{"formula": "Rb4KH5", "sg": "R-3m", "xc": "DFT-LDA", "volume [Å³/atom]": 22.6}
{"formula": "MgHgSe2", "sg": "Cm", "xc": "GGA-PBEsol", "volume [Å³/atom]": 27.4}
{"formula": "Nb3Rh", "sg": "Pm-3n", "experimental value": "volume = 16.73 Å³/atom (diffraction)", "xc": "r2SCAN meta-GGA", "volume [Å³/atom]": 17.0}
{"formula": "HfNbSn", "sg": "I4/mmm", "xc": "N12", "volume [Å³/atom]": 20.3}
{"formula": "Y2CuAl3", "sg": "Cm", "xc": "GGA-PBEsol", "volume [Å³/atom]": 19.8}
{"formula": "BaSrS2O8", "sg": "R-3", "case": "at 5 GPa", "xc": "r2SCAN+D3(BJ)+SOC", "volume [Å³/atom]": 13.2}
{"formula": "Zr2Co2NiPd", "sg": "C2/m", "xc": "EAM (force field)", "volume [Å³/atom]": 15.0}
{"formula": "GaAl2P2As", "sg": "P3m1", "case": "+1% uniaxial strain along [11-20]", "xc": "PET-OMAD-S (machine-learned potential)", "volume [Å³/atom]": 21.2}
{"formula": "Sc2Al2BiSb", "sg": "I4mm", "xc": "r2SCAN+rVV10", "volume [Å³/atom]": 22.1}
{"formula": "ZnSnO3", "sg": "Amm2", "xc": "B3LYP", "volume [Å³/atom]": 17.2}
{"formula": "Cu3SbTe3S", "sg": "R3m", "xc": "HSE06 hybrid DFT", "volume [Å³/atom]": 25.8}
{"formula": "BeAg2TiS4", "sg": "I-42m", "xc": "r2SCAN meta-GGA", "volume [Å³/atom]": 20.2}
{"formula": "Hf2PtS4Te2", "sg": "Cm", "xc": "r2SCAN+D3(BJ)", "volume [Å³/atom]": 23.9}
{"formula": "YNi2SiP", "sg": "I4mm", "xc": "GGA-PBEsol", "volume [Å³/atom]": 14.0}
{"formula": "Pt2Te2ClF3", "sg": "P1", "xc": "r2SCAN+rVV10", "volume [Å³/atom]": 20.2}
{"formula": "CuAuSn2Sb2", "sg": "P-4m2", "xc": "GGA-PBEsol", "volume [Å³/atom]": 24.0}
{"formula": "Zr2SSeTe2", "sg": "P3m1", "case": "-3% biaxial strain in the (0001) plane", "xc": "r2SCAN+rVV10", "volume [Å³/atom]": 26.5}
{"formula": "TiGe", "sg": "P-6m2", "xc": "DFT-LDA", "volume [Å³/atom]": 20.1}
{"formula": "Ga3BP4", "sg": "R3m", "case": "at 5 GPa", "xc": "GFN1-xTB (tight binding)", "volume [Å³/atom]": 18.9}
{"formula": "BeHg3Te2S2", "sg": "Cmm2", "xc": "HSE06 hybrid DFT", "volume [Å³/atom]": 27.0}
{"formula": "MgScPdIn", "sg": "F-43m", "xc": "rSCAN", "volume [Å³/atom]": 19.1}
{"formula": "HgZn3STe3", "sg": "P3m1", "case": "+0.8% biaxial strain in the (10-10) plane", "xc": "GAM", "volume [Å³/atom]": 30.8}
{"formula": "InGa4Sb5", "sg": "R3m", "case": "-1.2% biaxial strain in the (0001) plane", "xc": "HSE06 hybrid DFT", "volume [Å³/atom]": 29.6}
{"formula": "GeSi3", "sg": "P-4m2", "case": "+1.5% biaxial strain in the (001) plane", "xc": "Tersoff (force field)", "volume [Å³/atom]": 21.0}
{"formula": "CaMgLa2", "sg": "Pmm2", "xc": "r2SCAN meta-GGA", "volume [Å³/atom]": 34.3}
{"formula": "BaSr2CaSe4", "sg": "Cmmm", "xc": "SCAN+rVV10", "volume [Å³/atom]": 30.7}
{"formula": "SrCu4P2", "sg": "R-3m", "xc": "r2SCAN meta-GGA", "volume [Å³/atom]": 15.6}
{"formula": "Cd4Hg2Se4TeS", "sg": "Cm", "xc": "r2SCAN-L", "volume [Å³/atom]": 29.9}
{"formula": "Pb2Ge3C", "sg": "Cm", "case": "at 4 GPa", "xc": "GGA-PBEsol", "volume [Å³/atom]": 22.4}
{"formula": "BaLa2Ag", "sg": "P4mm", "xc": "AM05", "volume [Å³/atom]": 34.6}
{"formula": "Cs3RbAs4H4", "sg": "P1", "case": "at 1 GPa", "xc": "r2SCAN meta-GGA", "volume [Å³/atom]": 26.5}
{"formula": "Cr4Te3Se5", "sg": "R3", "xc": "HSE06 hybrid DFT", "remark": "doubtful", "volume [Å³/atom]": 22.4}